## PbTi2SiO8 (P3m1, no. 156), P = 3 GPa
PBEsol0 results
calculated energy band gap: 4.32 eV

## In4TeSe2S, sheet
GGA-PBE results
remark: doubtful
ionization potential: 5.72 eV

## SnCu3O4 (P2/m, no. 10), P = 1.5 GPa
SCAN results
largest atomic spin magnetic moment: 0.657 μ_B

## bismuth selenide (Bi2Se3) (Pnma, no. 62), -2.4% biaxial strain parallel to (010), zero out-of-plane strain
HSE06@PBE results
calculated energy band gap: 1.17 eV
experiment: unstrained Bi2Se3 (phase not stated): band gap = 0.3 eV (bulk, approximate)

## MgZnO2 (R3m, no. 160), P = 12 GPa
GGA-PBE results
calculated energy band gap: 1.83 eV
experiment: Mg0.5Zn0.5O (alloy): band gap = 4.5 eV (film)

## HfZr3O8 (C2/c)
PBE+rVV10L results
calculated direct gap Eg,dir: 4.163 eV

## hexagonal PtSn
GGA-PBE results
V/N: 20.9 Å3/atom
experiment: volume = 19.78 Å³/atom (diffraction)

## CrWCN (R3m, no. 160)
AM05 results
net magnetic moment μ: 0.25 μ_B/atom

## 2H-tungsten diselenide (P63/mmc, no. 194)
optB88-vdW results
V/N: 21.4 Å3/atom
experiment: volume = 20.15 Å³/atom (diffraction)

## ZrTiCr4 (P-3m1, no. 164)
GGA-PBE results
formation enthalpy: -0.04 eV/atom

## Ni4Cu3Sn7 (P3m1, no. 156)
GGA-PBE results
DOS near EF (about ±0.4 eV): 0.741 states/eV per atom
near-EF spin polarization: -7.94 %
largest atomic spin magnetic moment: 0.162 μ_B

## orthorhombic yttrium chromite, +2% biaxial strain parallel to (100), zero out-of-plane strain
revTPSS results
remark: not the ground state; doubtful
electron effective mass m*: 1.85 m₀

## Al3InN4 (I4/mmm, no. 139)
AM05 results
calculated direct gap Eg,dir: 3.228 eV

## Zr2NbN3 (Immm, no. 71), in the unit cell of Ti2NbN3
GGA-PBE results
DOS near EF (about ±0.2 eV): 0.313 states/eV per atom

## VPtIn (Amm2, no. 38)
GGA-PBE results
largest atomic spin magnetic moment: 1.850 μ_B

## In4P3Cl3 (P-1, no. 2), biaxially strained by +1% in the (001) plane
PBE+D3(BJ) results
calculated energy band gap: 0.00 eV

## Ga2GeSiO7 (Cm)
DFT-LDA results
calculated direct gap Eg,dir: 2.618 eV

## BaSrHfGeO6 (F-43m, no. 216)
GGA-PBE results
electron effective mass m*: 0.45 m₀

## Hg4Zn4S7Se (P3m1)
PET-OMat-S (machine-learned potential) results
lowest ω_opt(Γ) (< 0 if imaginary): 19.54 cm^-1

## iron diboride (FeB2) (Pnma, no. 62), biaxially strained by -1% in the (010) plane
r²SCAN results
energy difference ΔE with respect to the unstrained lattice: 3.331 meV per atom
⟨σ∥⟩ (tension positive): -7.477 GPa

## In4P2AsSb (R3m, no. 160), biaxially strained by +0.8% in the (0001) plane
LAK results
V/N: 30.5 Å3/atom

## Ba2ZrTiO6 (P4mm, no. 99), -3.6% biaxial strain parallel to (001), zero out-of-plane strain
r²SCAN+rVV10 results
calculated energy band gap: 2.33 eV
experiment: unstrained Ba2ZrTiO6 (alloy, Pm-3m): band gap = 3.3 eV (diffuse reflectance)

## klockmannite copper(II) selenide (P63/mmc, no. 194), biaxially strained by +3% in the (0001) plane
GGA-PBEsol results
DOS near EF (about ±0.4 eV): 0.396 states/eV per atom
energy difference ΔE with respect to the unstrained lattice: 20.63 meV per atom
⟨σ∥⟩ (tension positive): 5.383 GPa

## olivine lithium manganese arsenate, ε_[001] = +1%, uniaxial
r²SCAN results
remark: not the ground state
largest atomic spin magnetic moment: 4.222 μ_B